Computed values

formula  symmetry  system  theory  remark  result  measured
Ge(PO4)(OH)  Cc  -  r2SCAN+D4  -  mean atomic volume 10 Å3/atom  -
BeLiPO$_{4}$  No. 82  -  DFT-PBE  -  volumetric mass density 2.60 g/cm3; formation energy ΔE$_{cp}$ relative to the most competing phases -28 meV atom⁻¹; atomization energy per atom 5.52 eV atom⁻¹  -
Fe$_{4}$ThP$_{12}$  No. 204  gap: HSE06, wavelength: 589, thickness: 500  r2SCAN with independent particles and HSE06's gap, where absorption reaches 1 per μm  by direct transitions alone, 1.00 eV above the indirect gap  photon energy at which the absorption coefficient reaches 1 μm⁻¹ 2.08 eV  -
U$_{2}$Co$_{2}$Ni$_{4}$O$_{11}$  No. 139  -  r2SCAN+U  -  total magnetic moment per atom 0.0 μ_B/atom  -
PtNa$_{2}$H$_{6}$  No. 225  -  DFT-r2SCAN  -  shear elastic modulus 17.7 GPa; modulus of elasticity 43 GPa  -
LuB$_{12}$  No. 225  -  DFT-r2SCAN  -  mean atomic volume 8 Å3/atom  -
Sn$_{2}$Nb  No. 180  -  DFT-r2SCAN  -  volumetric mass density 8.83 g/cm3; formation energy ΔE$_{cp}$ relative to the most competing phases 34 meV atom⁻¹; atomization energy per atom 4.40 eV atom⁻¹; total density of states (TDOS) at E$_{F}$ 0.68 per eV per atom  Sn2Nb (Fddd): density = 8.08 g/cm³
HeSiO$_{2}$  No. 122  -  PBE0  -  calculated band gap 9.6 eV  -
SnPdF$_{8}$  No. 12  -  DFT-r2SCAN  -  total magnetic moment per atom 0.0 μ_B/atom  -
La2NiCoO6  R-3  -  r2SCAN+U  -  maximum atomic magnetic moment μ$_{max}$ 1.54 Bohr magnetons; magnetisation μ$_{0M}$ 0.31 T; E(lowest non-FM order) − E(FM) 50 meV per magnetic atom  -
SmRh3B  Pm-3m  -  DFT-r2SCAN  4f moments left out; the magnetic order is undecided  maximum atomic magnetic moment μ$_{max}$ 0.22 Bohr magnetons; magnetisation μ$_{0M}$ 0.10 T; Fermi-level spin polarization magnitude 8 %; E(lowest non-FM order) − E(FM) 3 meV per magnetic atom  -
Ir$_{2}$CaB  No. 180  -  DFT-PBE  -  volumetric mass density 11.37 g/cm3; formation energy ΔE$_{cp}$ relative to the most competing phases 270 meV atom⁻¹; atomization energy per atom 6.04 eV atom⁻¹; total density of states (TDOS) at E$_{F}$ 0.91 per eV per atom  -
BaCs$_{2}$Ge$_{4}$  No. 140  -  DFT-HSE06  -  calculated band gap 0.2 eV  -
AlSiCN  P3m1  -  HSEsol  -  calculated band gap 4.3 eV  -
Fe$_{2}$NaRb$_{2}$S$_{4}$  No. 12  -  DFT-r2SCAN  -  enthalpy of formation -1.1 eV atom⁻¹  -
Li3AsO4  I-42m  -  DFT-r2SCAN  -  total magnetic moment per atom 0.0 μ_B/atom  -
MnNaCs$_{2}$Cl$_{6}$  No. 136  -  DFT-PBE  -  maximum atomic magnetic moment μ$_{max}$ 3.51 Bohr magnetons; magnetisation μ$_{0M}$ 0.16 T; E(lowest non-FM order) − E(FM) 8 meV per magnetic atom  -
LiNiAsO4  Imma  -  DFT-r2SCAN  -  mean atomic volume 10 Å3/atom  -
ScOF  No. 119  -  DFT-HSE06  -  total magnetic moment per atom 0.0 μ_B/atom  -
La$_{2}$CI$_{2}$  No. 10  -  r2SCAN+rVV10  -  total magnetic moment per atom 0.0 μ_B/atom  -
AlLiSi$_{2}$O$_{6}$  No. 122  -  r2SCAN+D4  -  enthalpy of formation -3.0 eV atom⁻¹  AlLiSi2O6 (α-spodumene, C2/c): formation enthalpy = -729.4 kcal/mol
Zr$_{2}$OSe$_{3}$  No. 166  -  r2SCAN+rVV10  -  total magnetic moment per atom 0.0 μ_B/atom  -
Cu$_{3}$Ge$_{4}$ReO$_{12}$  No. 148  -  DFT-r2SCAN  -  maximum atomic magnetic moment μ$_{max}$ 1.24 Bohr magnetons; magnetisation μ$_{0M}$ 0.00 T  -
CaCu2SiS4  Pmn21  -  DFT-r2SCAN  -  volumetric mass density 3.38 g/cm3; formation energy ΔE$_{cp}$ relative to the most competing phases 41 meV atom⁻¹; atomization energy per atom 4.30 eV atom⁻¹  -
Co$_{5}$VHf$_{2}$B$_{2}$  No. 127  -  DFT-r2SCAN  -  mean atomic volume 11 Å3/atom  -
FeMnBr$_{4}$  No. 166  -  r2SCAN+U+rVV10  -  mean atomic volume 26 Å3/atom  -
SnTaRu$_{2}$  No. 139  -  DFT-r2SCAN  the magnetic order is undecided  total magnetic moment per atom 0.0 μ_B/atom  -
IrMnZr$_{2}$Si$_{2}$  No. 26  -  DFT-r2SCAN  -  mean atomic volume 16 Å3/atom  -
Li3Cu2O4  C2/m  -  DFT-r2SCAN  -  mean atomic volume 10 Å3/atom  volume = 9.74 Å³/atom (diffraction)
1T-TiBr$_{2}$  -  -  HSE06+D3  -  maximum atomic magnetic moment μ$_{max}$ 1.56 Bohr magnetons; magnetisation μ$_{0M}$ 0.00 T; E(lowest non-FM order) − E(FM) -40 meV per magnetic atom  -
NaK$_{2}$IF$_{2}$  No. 123  -  DFT-r2SCAN  -  enthalpy of formation -2.5 eV atom⁻¹  -
LiCuO2  R-3m  -  r2SCAN+rVV10  -  enthalpy of formation -1.3 eV atom⁻¹  -